First-principles data

At the PBE+rVV10L level, hcp germanium (space group P6_3/mmc) shows an average DOS within approximately ±0.2 eV of the Fermi level of 0.442 states/eV per atom. According to HSE, TiZrSrBaO6 (space group Pmm2) (+1.5% strain applied along the [001] axis) has a calculated minimum direct band gap of 4.032 eV. At the PET-OMat-S (machine-learned potential) level, CoScLiH5 (space group P4/nmm) (biaxial ε∥ = -1.5%, (001) plane) shows a cell volume per atom of 8.1 Å³/atom. At the GGA-PBEsol level, an ultrathin sheet of MoTaTe4 (remark: doubtful: it includes the strain energy of another functional's geometry) shows a formation enthalpy of -0.25 eV/atom. At the GGA-PBE level, GePb4C (space group Cm) (remark: doubtful: it includes the strain energy of another functional's geometry) shows a formation enthalpy of 0.57 eV/atom. When RuP2 (Pnnm) is measured, the band gap is 1.0 eV (powder, 300 K, handbook value). At the GW (G0W0 from LDA) level, marcasite ruthenium diphosphide (remark: doubtful: the step to a band edge, which was taken from another method's bands, may not hold here) shows a calculated band gap of 0.64 eV. At the PBE0@PBE level, ordered Ge0.5Si0.5O2 (space group C2) (biaxial ε∥ = +0.8%, (001) plane) shows a calculated band gap of 7.04 eV. At the LDA level, ordered Hf0.5Ti0.5N (space group P4/mmm) shows an average DOS within approximately ±0.2 eV of the Fermi level of 0.382 states/eV per atom and an average Fermi velocity of 7.830 10⁵ m/s. According to MACE-MPA-0+D3(BJ) (machine-learned potential), AlGaB2N4 (space group P-6m2) has a wavenumber of the lowest-lying optical phonon at the Brillouin zone centre (negative if imaginary) of -268.2 1/cm. At the SevenNet-l3i5 (machine-learned potential) level, Mn3Ge (space group Pm-3n) shows a cell volume per atom of 12.1 Å³/atom. At the r²SCAN level, CuInSnO4 (space group Pmc21) (at 2.5 GPa) shows a cell volume per atom of 11.8 Å³/atom. At the GGA-PBEsol level, NbLi3S4 (space group P-43m) shows a cell volume per atom of 27.1 Å³/atom. At the r²SCAN level, AlCu2Ag (space group Fm-3m) shows an average DOS within approximately ±0.2 eV of the Fermi level of 0.253 states/eV per atom and an average Fermi velocity of 13.05 10⁵ m/s. According to r2SCAN+D3(BJ), Se3Cl2 (space group P21/c) (+1.2% uniaxial strain along [100]) (remark: doubtful) has a mh* (harmonic average over directions) of 1.611 m_e. At the GGA-PBE level, Co3NiSi4 (space group R3) shows an a of 6.277 Å, a c lattice constant of 7.727 Å, a calculated density of 6.572 g/cm³, a nearest-neighbor distance averaged over all atoms of 2.325 Å, a smallest first-neighbour distance of silicon of 2.316 Å and a longest Si–X distance (X = first-shell neighbor) of 2.773 Å. At the HSE06@PBE level, an ultrathin sheet of ordered PbS0.5Se0.5 (uniaxial ΔL/L0 = +1% along the in-plane direction orthogonal to a shortest lattice vector) (remark: doubtful) shows an electron affinity of 2.90 eV.